First-principles data

[r²SCAN+SOC] Zr2S (P63/mmc), neutral Zr monovacancy, calculated in a cell of 24 atoms: near-Fermi-level density of states (DOS, window half-width ≈ 0.4 eV) = 0.587 states/eV per atom
[DFT (PBEsol)] Mn3GeC (I4/mcm), N atom occupying a C lattice site, 1 in every 8 substituted (remark: doubtful): near-Fermi-level density of states (DOS, window half-width ≈ 0.4 eV) = 0.657 states/eV per atom, spin polarisation near the Fermi level = -3.38 %, M_tot per cell = 7.049 μ_B, largest local spin magnetic moment μ_spin = 1.857 μ_B
[HLE17] pyrite-type MgO2, Al atom occupying a Mg lattice site, 1 in every 16 substituted: M_tot per cell = 0.975 μ_B, largest local spin magnetic moment μ_spin = 0.074 μ_B
[r²SCAN50] Ca2MnTaO6 (P21/m), neutral Ta monovacancy, calculated in a cell of 40 atoms (remark: doubtful): calculated largest eigenvalue gap in the neighborhood of the Fermi level = 3.862 eV
[r2SCAN meta-GGA] half-Heusler HfIrAs (F-43m): lattice parameter a = 6.092 angstrom, density = 13.09 g/cm3, average nearest-neighbor distance ⟨d_NN⟩ = 2.638 angstrom, Ir–neighbour distance averaged over the 8 closest atoms = 2.638 angstrom
[r2SCAN meta-GGA] TiIrSi (Pnma), Hf substituting for Ti, 25% Hf: lattice parameter a = 6.322 angstrom, b-axis lattice constant = 3.878 angstrom, c lattice constant = 7.251 angstrom, ⟨d⟩ from the doped site to its 11 NNs = 2.851 angstrom, ΔV/V (per-atom volumes) = 2.141 %
[DFT-LDA] Pt5Ni4, (001)-oriented film, slab thickness ca. 8 Å, Miller indices {210} referred to the underlying cubic lattice: near-Fermi-level density of states (DOS, window half-width ≈ 0.2 eV) = 1.824 states/eV per atom, spin polarisation near the Fermi level = -37.27 %, largest local spin magnetic moment μ_spin = 0.658 μ_B
[HSE12] Co4Ga3Ge (P4/mmm), (110)-oriented surface, 10.0-Å-thick slab (remark: doubtful: it includes the strain energy of another functional's geometry): E_surf = 0.58 J/m²
[rVV10] Sb2TeSeBr2 (Pm): Voigt–Reuss–Hill shear modulus = 13.75 GPa, E_Hill = 35.19 GPa, mixing energy relative to SbTeBr and SbSeBr in the P3m1 structure = 4.054 meV/atom, Poisson's ratio (Hill) = 0.280
[DFT (PBEsol)] SrMo15 (R-3m), two widely spaced dopants (remark: doubtful): binding energy E_b of the defect pair (negative for attraction) = 0.206 eV
[r2SCAN meta-GGA] La4Ni3Sb8 (P-4m2), neutral Ni vacancy (site 2 of 3), 30-atom cell, from the pure elements: formation energy = 0.11 eV
[r2SCAN meta-GGA] cubic Cs2AgFeCl6, neutral Cl monovacancy, calculated in a cell of 40 atoms (remark: not the ground state): M_tot per cell = 19 μ_B
[r2SCAN meta-GGA] KLaTi2O6 (P4/mmm), Cl atom occupying an O lattice site (site 3 of 3), 1 in every 24 substituted: lattice parameter a = 3.915 angstrom, c lattice constant = 8.070 angstrom, ⟨d⟩ from the doped site to its 2 NNs = 2.312 angstrom, ΔV/V (per-atom volumes) = 3.427 %
[DFT (PBEsol)] Cr2Hf2WC5 (R-3m), Mo substituting for W, 1 in 4: substitutional energy = -0.17 eV
[rVV10] MnFeBr4 (R-3m), Cl atom occupying a Br lattice site (next to 3 Mn), 1 in every 16 substituted (remark: doubtful): near-Fermi-level density of states (DOS, window half-width ≈ 0.4 eV) = 0.443 states/eV per atom
[r2SCAN meta-GGA] SrIrZn2 (R-3m), (11-20)-oriented surface, 8.6-Å-thick slab: near-Fermi-level density of states (DOS, window half-width ≈ 0.2 eV) = 0.375 states/eV per atom
[DFT (PBEsol)] Ba4PI5 (P-1), Te atom occupying an I lattice site (site 3 of 3), 1 in every 15 substituted: calculated largest eigenvalue gap in the neighborhood of the Fermi level = 1.420 eV, calculated energy gap between occupied and unoccupied states = 0.000 eV
[r²SCAN-L] Pd6Au4MgAl (Amm2) (remark: doubtful: it includes the strain energy of another functional's geometry): formation energy = -0.39 eV/atom
[HSE06 hybrid DFT] Sc4Rh3Cu (P4/mmm), (110)-oriented surface, 9.0-Å-thick slab: near-Fermi-level density of states (DOS, window half-width ≈ 0.2 eV) = 0.541 states/eV per atom
[HSE06 hybrid DFT] Cu2SiS2Se (Imm2), (010)-oriented surface, 16.5-Å-thick slab: calculated band gap E_g = 1.43 eV
[r2SCAN meta-GGA] MoPtPd, (110) film, about 11 Å thick (on the ordered crystal's own axes), with Ag for the outermost Pd: vacuum work function = 5.04 eV
[r²SCAN+rVV10] zinc-blende BP (F-43m), (110) surface, 19.2 Å film: calculated band gap E_g = 0.60 eV [experimental value: bulk BP (F-43m): band gap 2.0 eV (300 K)]
[r²SCAN+D3(BJ)] ordered Ga0.6Al0.4As0.6Sb0.4 (Imm2), neutral As self-interstitial, calculated in a cell of 30 atoms (remark: doubtful): M_tot per cell = 0.428 μ_B, largest local spin magnetic moment μ_spin = 0.067 μ_B
[r2SCAN meta-GGA] Zr6AlO (R-3), (11-20)-oriented surface, 8.4-Å-thick slab: near-Fermi-level density of states (DOS, window half-width ≈ 0.2 eV) = 1.055 states/eV per atom